Formula, Symmetry, Case, Method, Remark, Result, experiment
ordered K2Sn0.5Ge0.5SeTe, Pm, -, r2SCAN meta-GGA, -, harmonic mean of the directional hole effective masses 0.445 m₀, -
Ag2MgGeSe4, I-4, [100] axis strained uniaxially by +1.6%, B1WC, -, V/N 25 Å^3/atom, -
Sn2S3, C2/m, -, HISS, -, theoretical E_gap 0.8 eV, "Sn2S3 (Pnma): band gap = 1.15 eV (powder, optical measurement)"
TiLi2F6, Fm-3m, -, DFT-LDA, doubtful, harmonic mean of the directional hole effective masses 2.853 m₀, -
SnCu3, P6_3/mmc, ε_biax = +3% in the (11-20) plane, HSE06 hybrid DFT, -, lowest q = 0 optical phonon frequency ν_opt (minus sign if imaginary) 79.35 cm^-1, -
PdTa2, Fmmm, -, optB88-vdW, -, V/N 17 Å^3/atom, -
AgVSi2, P4/mmm, -, AM05, -, V/N 14 Å^3/atom, -
RhKCs2H6, Fm-3m, -, vdW-DF2, without LO-TO splitting, highest Γ-point phonon frequency 1660 cm^-1, -
RuVP, F-43m, with the lattice vectors of VRuAs, r2SCAN meta-GGA, without LO-TO splitting, highest Γ-point phonon frequency 274 cm^-1, -
ordered Ga0.5Al0.25In0.25As0.75Sb0.25, Cm, ε_biax = +1% in the (100) plane, DFT (PBEsol), -, E_strained − E_unstrained 2.079 meV atom⁻¹; mean in-plane stress (negative in compression) 1.276 GPa, -
Ge3S5Se, Cm, -, SCAN+rVV10, -, theoretical E_gap 0.4 eV, -
Hf2PbC, P63/mmc, +0.75% biaxial strain in the (0001) plane, r2SCAN meta-GGA, -, lowest q = 0 optical phonon frequency ν_opt (minus sign if imaginary) 45.11 cm^-1, -
CaRbCsClI3, Imm2, -, r2SCAN meta-GGA, -, theoretical E_gap 4.6 eV, -
scheelite LuNbO4, I41/a, -, DFT (PBEsol), -, harmonic mean of the directional hole effective masses 1.920 m₀, -
RuScLa, P4/nmm, -, PET-MAD-S 1.6 (machine-learned potential), doubtful: it relaxed to a cell whose proportions differ from the given one's by over 8%; without LO-TO splitting, highest Γ-point phonon frequency 222 cm^-1, -
Al3FeMn, Cmcm, -, DFT (PBEsol), -, formation energy -0.3 eV atom⁻¹, -
SnPb3Se3Te, R3m, "(0001) plane strained biaxially by -3%, remaining dimensions unchanged", DFT (PBEsol), -, lowest q = 0 optical phonon frequency ν_opt (minus sign if imaginary) 45.02 cm^-1, -
B20 AlPt, P2_13, "uniaxial ε_[111] = +3.6%, ε⊥ = 0", r2SCAN-L, -, electronic density of states near the Fermi level (within about 0.2 eV) 0.232 states/eV per atom; E_strained − E_unstrained 15.32 meV atom⁻¹; uniaxial tensile stress (negative in compression) 9.104 GPa, -
AlGa2P2As, P3m1, -, MS0, -, harmonic mean of the directional hole effective masses 0.256 m₀, -
CuCdHgAs2O8, P1, -, B3LYP, -, theoretical E_gap 3.1 eV, -
ordered K0.4Na0.6H, C2/m, -, r2SCAN meta-GGA, -, V/N 17 Å^3/atom, -
Heusler AlCu2Ti, -, -, HSE06 hybrid DFT, without LO-TO splitting, highest Γ-point phonon frequency 291 cm^-1, -
AuCs2I, P4/mmm, -, r2SCAN+D3(BJ), -, formation energy -1.1 eV atom⁻¹, -
delta-AuSn, P63/mmc, +1% uniaxial strain along [1-100], DFT (PBEsol), -, electronic density of states near the Fermi level (within about 0.2 eV) 0.330 states/eV per atom; avg. Fermi velocity vF 11.45 10⁵ m/s; E_strained − E_unstrained 0.333 meV atom⁻¹; uniaxial tensile stress (negative in compression) 0.481 GPa, -